DFT results

According to HSE, a (1 1 0)-oriented rock-salt lead selenide surface [Fm-3m, cubic] (17.6 Å film) has a VBM depth below vacuum of 5.06 eV.
According to GGA-PBE, rhombohedral Cd3In [R-3m, rhombohedral] has a near-Fermi-level density of states (DOS, window half-width ≈ 0.2 eV) of 0.378 states/eV per atom and an average Fermi velocity of 10.27 10⁵ m/s.
According to HSE06@PBE, alpha-CsCl [Pm-3m] has a calculated width of the largest electronic gap close to EF of 6.652 eV and a calculated gap between the highest occupied and lowest unoccupied levels of 6.652 eV. As measured, it has a band gap of 8.3 eV.
At the GGA-PBEsol level, Ag3In4Bi [Pm] shows a near-Fermi-level density of states (DOS, window half-width ≈ 0.4 eV) of 0.379 states/eV per atom.
According to vdW-DF-cx, a Ti-for-Zr substitution in trigonal HfZrVN3 [P3m1, trigonal] (1 in 4) (remark: doubtful: the cells may differ in a second way, such as a distortion that only some of them made, so their differences needn't come from the stated change) has a near-Fermi-level density of states (DOS, window half-width ≈ 0.4 eV) of 0.442 states/eV per atom.
According to GGA-PBEsol, a (11-20)-oriented EuGe2-type calcium disilicide surface (15.5 Å film) has a mean nearest-neighbor separation of 2.592 Å, a distance between the top and bottom atomic planes of the slab of 13.96 Å and a minimum interatomic distance of 2.354 Å.
At the GGA-PBE level, a (110) film of W (about 11 Å thick, with Fe for the outermost W) shows a work function of 4.18 eV.
At the r²SCAN level, the (111) surface of fluorite-type CoSi2 [Fm-3m] (15.5 Å film) shows a work function of 5.25 eV. Experiment gives CoSi2 (Fm-3m) a work function of 4.55 eV (polycrystal).
At the DFT-LDA level, a neutral vacant Si site (site 1 of 5) in monoclinic Ti8Si7Ge [P2/m, monoclinic] (32-atom cell) shows a near-Fermi-level density of states (DOS, window half-width ≈ 0.4 eV) of 0.683 states/eV per atom.
According to PBE0, beta-Ge3N4 [P63/m] has a calculated width of the largest electronic gap close to EF of 4.479 eV and a calculated gap between the highest occupied and lowest unoccupied levels of 4.479 eV.
According to DFT-LDA, a neutral vacant Mn site in β-manganese dioxide [P42/mnm, tetragonal] (24-atom cell) has a near-Fermi-level density of states (DOS, window half-width ≈ 0.4 eV) of 0.519 states/eV per atom, an electron spin polarization in an energy window around EF of -13.61 %, a net μ_spin per cell of 3.178 Bohr magnetons and a largest single-site spin moment (m_max) of 1.822 Bohr magnetons.
According to GGA-PBE, a neutral Al self-interstitial in rhombohedral InAlNSb [R3m, rhombohedral] (28-atom cell, from the pure elements) has an E_f of 0.12 eV.
At the PBE0@PBE level, scheelite lanthanum niobate shows a calculated minimum direct energy gap of 7.012 eV. As measured, LaNbO4 (monoclinic fergusonite, C2/c) has a band gap of 4.35 eV (powder, UV-vis diffuse reflectance).
At the DFT-LDA level, a (1 0 0)-oriented tetragonal Hf3Ge2 surface [P4/mbm, tetragonal] (14.2 Å film) shows a near-Fermi-level density of states (DOS, window half-width ≈ 0.2 eV) of 0.856 states/eV per atom.
According to DFT-LDA, a sheet of Ge2Sb2S5 [P-3m1] (2 layers) has an E_vac − E_CBM of 5.02 eV.
At the GGA-PBE level, a neutral vacant Ag site in rhombohedral Mg2AgCuSb2 [R3m, rhombohedral] (24-atom cell, from the pure elements) shows an E_f of 0.09 eV.
According to r²SCAN, a (11-20)-oriented hexagonal TaPbSe2 surface [P-6m2, hexagonal] (7.0 Å film) has a calculated band-gap energy of 0.00 eV. When bulk TaPbSe2 (P-6m2) is measured, the band gap is 0 eV (a metal, no gap).
According to GGA-PBE, a neutral N interstitial in L12 Fe3Pd [Pm-3m] (32-atom cell) has a largest atomic shift in the host crystal of 0.089 Å.
At the SevenNet-l3i5 (machine-learned potential) level, a (0 1 0)-oriented monoclinic Co4SiGe surface [P21/m, monoclinic] (3.7 Å film) shows an E_surf of 1.97 J/m2.
According to WC, a (3 1 1)-oriented fcc magnesium surface (9.5 Å film) (remark: doubtful: it includes the strain energy of another functional's geometry) has an E_surf of 0.80 J/m2. In the lab, Mg (P63/mmc) shows a mean surface energy of 0.79 J/m².
According to PBE+D3(BJ), an ultrathin sheet of monoclinic WMoS4 [C2/m, monoclinic] (2 layers) has an E_vac − E_CBM of 4.14 eV.
According to r²SCAN, a neutral Ti vacancy (next to 3 C and 3 N) in Ti4CN3 [R-3m] (32-atom cell) has a near-Fermi-level density of states (DOS, window half-width ≈ 0.4 eV) of 0.314 states/eV per atom.
At the GGA-PBEsol level, a neutral vacant O site (next to 2 Mg and 2 Zn) in orthorhombic MgZn3O4 [Amm2, orthorhombic] (32-atom cell) shows a mean outward NN displacement Δr around the defect of -0.108 Å and a largest atomic shift in the host crystal of 0.208 Å.
At the HSE level, TiWCN [P3m1] shows a largest single-site spin moment (m_max) of 0.726 Bohr magnetons.
At the PBE+D3(BJ) level, the (11-20) surface of Li3As [P6/mmm] (4.5 Å film) shows a VBM depth below vacuum of 3.23 eV.
At the PW91 level, a slab cut parallel to the (110) plane of Ga2Cu (about 10 Å thick, with Pt for the outermost Ga) shows a work function of 5.05 eV.
At the DFT-LDA level, ScGaZnO4 [R3m] shows a calculated width of the largest electronic gap close to EF of 2.484 eV and a calculated gap between the highest occupied and lowest unoccupied levels of 2.484 eV.
According to HSE06@PBE, trigonal WMoSe2Te2 [P3m1, trigonal] has a calculated width of the largest electronic gap close to EF of 0.890 eV and a calculated gap between the highest occupied and lowest unoccupied levels of 0.890 eV.
According to GGA-PBE, a (0 1 0)-oriented orthorhombic W3Mo surface [Immm, orthorhombic] (8.9 Å film) (remark: doubtful: it includes the strain energy of another functional's geometry) has an E_surf of 3.30 J/m2.
According to DFT-LDA, an ultrathin sheet of monoclinic arsenic triselenide (As2Se3) [C2/m, monoclinic] (1 layer) has an E_vac − E_CBM of 4.67 eV.
According to r²SCAN, a B-for-Ge substitution (site 9 of 15) in monoclinic SnGe15 [Cm, monoclinic] (1 in 30) (remark: doubtful: it includes the strain energy of another functional's geometry) has an energy of substitution of 0.89 eV.
According to r²SCAN, a slab cut parallel to the (10-11) plane of tellurium (Te) (about 10 Å thick, with Se for the outermost Te) has an E_vac − E_CBM of 4.81 eV.